Task: estimate the DFT (r2SCAN) result for C15 NbCo2.
Answer: average volume per atom 12.4 Å^3/atom
Experiment gives it a volume of 12.95 Å³/atom (diffraction).

Q: What does DFT (PBEsol) give for monoclinic Ti-Ni-Pt compound TiNi2Pt2 [P2/m] (m/n superlattice, m = 1, n = 1)?
A: The average volume per atom is 13.2 Å^3/atom.